Calculated properties

When Ag2MoBr6 (space group R-3) (+1% uniaxial strain along [11-20], other dimensions held) is calculated with r²SCAN+rVV10, the net spin moment is 0.2 Bohr magnetons per atom. When Ca2UCdO6 (space group Fm-3m) is calculated with mBJ (remark: doubtful), the orientationally averaged effective hole mass (harmonic average) is 1.238 m_0. We ran PBEsol on Sr2CoN2O8 (space group C2/m) (at 8 GPa) and found that its largest atomic spin magnetic moment is 0.912 μ_B. When Co3Cu3Bi2 (space group Amm2) is calculated with PBEsol, the volume per atom is 15 Å³/atom. When Mg2CdHg2Te5 (space group C2) is calculated with PET-OMAD-S (machine-learned potential), the total-energy difference E − E(ordered C222) is -0.243 meV/atom. When Na2CdBr4 (space group Cmmm) (-1.5% uniaxial strain along [001]) is calculated with HSE06, the optical absorption threshold at 10 per micron is 5.335 eV, the optical reflectance for 589 nm light is 7.739 %, the index of refraction n for 589 nm light is 1.771, the extinction coefficient at 589 nm is 0.000, the index of refraction n for 193 nm light is 2.150 and the extinction coefficient at 193 nm is 0.524. When GeNS3 (space group R-3) is calculated with r²SCAN+rVV10, the volumetric mass density is 3.472 g/cc, the average nearest-neighbour interatomic distance is 1.886 angstrom, the lattice parameter along the a axis is 5.571 angstrom, the lattice parameter c is 19.52 angstrom and the mean Ge-site bond distance (CN = 6) is 2.640 angstrom. When MnScSb2 (space group P-3m1) is calculated with HSE06, the polycrystalline transverse sound velocity is 2.177 km/s and the θD^el is 250.2 K. When Ti4Te5S (space group C2/m) is calculated with r2SCAN (remark: doubtful: the result may have an error that comes from the set-up or the analysis), the mean radius of the first coordination shell around the titanium site is 2.664 angstrom. When C20H13Br2Sb (space group P-1) is calculated with r²SCAN+D3(BJ), the E_f is 0.0 eV/atom. When Zr2Ni3Si4 (space group P-3m1) is calculated with OFR2, the E_f is -0.4 eV/atom. We ran MS-PBEl on InAl4N2As3 (space group I-4m2) and found that its volume per atom is 18 Å³/atom. When BaSrPt2Zn3 (space group Cm) is calculated with r2SCAN, the volumetric mass density is 8.521 g/cc, the average nearest-neighbour interatomic distance is 2.749 angstrom, the lattice parameter along the a axis is 11.26 angstrom, the unit-cell edge length b is 4.152 angstrom, the lattice parameter c is 7.667 angstrom and the β (conventional cell) is 118.1 °. We ran LDA on Cr2FePt9 (space group P4/mmm) and found that its net spin moment is 0.8 Bohr magnetons per atom. When C10H9N3 (space group P-1) (at 1 GPa) is calculated with DD-RSH-CAM, the theoretical minimum direct band gap is 5.088 eV. We ran r2SCAN on Ta4CoRh (space group F-43m) (remark: not the ground state; doubtful) and found that its volumetric mass density is 14.40 g/cc, its average nearest-neighbour interatomic distance is 2.772 angstrom, its lattice parameter along the a axis is 7.421 angstrom and its mean Ta-site bond distance (CN = 6) is 2.624 angstrom. When CsCl-type PuSe is calculated with vdW-DF2, the volume per atom is 26 Å³/atom. In the lab, PuSe (Fm-3m) shows a volume of 24.05 Å³/atom (diffraction). We ran HISS on BaPbO2 (space group P4/mmm) and found that its c13 is 57.74 GPa, its c33 is 169.5 GPa, its c44 is 39.67 GPa, its VRH Poisson's ratio is 0.298, its vL (polycrystal) is 4.285 km/s and its polycrystalline transverse sound velocity is 2.299 km/s. We ran r2SCAN on Ge2Si11C (space group Imm2) and found that its lattice parameter along the a axis is 3.755 angstrom, its unit-cell edge length b is 3.759 angstrom, its lattice parameter c is 37.35 angstrom, its volumetric mass density is 2.937 g/cc, its average nearest-neighbour interatomic distance is 2.287 angstrom and its minimum first-shell distance around C is 2.113 angstrom. We ran SCAN+rVV10 on YZrNO2 (space group I2_12_12_1) and found that its electron band mass is 0.58 m_0. When Rb2Na2Pb4SbAs3 (space group Cm) (+2% biaxial strain in the (001) plane) is calculated with HSE06 (remark: doubtful), the electron band mass is 0.24 m_0. We ran WC on CrN (space group I4/mmm) and found that its net spin moment is 0.0 Bohr magnetons per atom. When HfTi2Cr2N5 (space group R3m) (R3m order with 30% unlike pairs) is calculated with HSEsol (remark: not the ground state), the largest atomic spin magnetic moment is 2.494 μ_B. When Al3BN3P (space group Cm) is calculated with HSE06, the theoretical energy gap is 0.7 eV.